Calculated properties

Pd2 V1 (space group Immm) by PBEsol => electrical resistivity at 300 K 14.1 uOhm cm
C4 Mo2 Ta1 W1 (space group Pmm2) by r²SCAN-L => formation energy -0.23 eV/atom
Al1 Ga1 K2 Se4 (space group I-4) by PBEsol+SOC => effective mass of electrons 0.26 m_e
Ga1 In1 Sb2 (space group P-4m2), applied [110]–[001] shear of +5.4% by WC => theoretical E_gap 0.00 eV; vs observed: unstrained Ga0.5In0.5Sb (alloy, F-43m): band gap = 0.43 eV
BaAg2Si2 (space group I4/mmm), +2% biaxial strain in the (110) plane by LDA => cell volume per atom 20.8 Å³ per atom
Cu2 Ge1 O4 (space group C2/c), +2.4% strain along [100], no Poisson relaxation by MACE-MPA-0+D3(BJ) (machine-learned potential) => wavenumber of the lowest-lying optical phonon at the Brillouin zone centre (negative if imaginary) 101.4 cm-1
Cl2 O2 S1 (space group Fdd2), at 2 GPa by r²SCAN+D3(BJ) => change in cell volume -12.29 %
Si4 Ta1 Zr3 (space group Pm) by MACE-MPA-0 (machine-learned potential) => wavenumber of the lowest-lying optical phonon at the Brillouin zone centre (negative if imaginary) 104.5 cm-1
Cu2 Zn3 (space group R-3m) by PET-MAD-S 1.6 (machine-learned potential) => formation energy -0.11 eV/atom; vs observed: Cu2 Zn3 (phase not stated): formation enthalpy = -0.139 eV/atom (298 K)
Br1 Cs2 I1 Li2 O1 (space group I4mm) by HSE06 => effective mass of electrons 0.38 m_e
TaIrSi (space group F-43m), -2.25% biaxial strain in the (001) plane by TPSS => cell volume per atom 17.0 Å³ per atom; vs observed: unstrained TaIrSi (Pnma): volume = 14.64 Å³/atom (diffraction)
CaGaAlSe2S2 (space group P21) by r²SCAN+rVV10 => hole effective mass (harmonic mean over directions) 1.253 m_e, formation energy referenced to the Cmcm phases of CaGaAlS₄ and CaGaAlSe₄ 5.924 meV per atom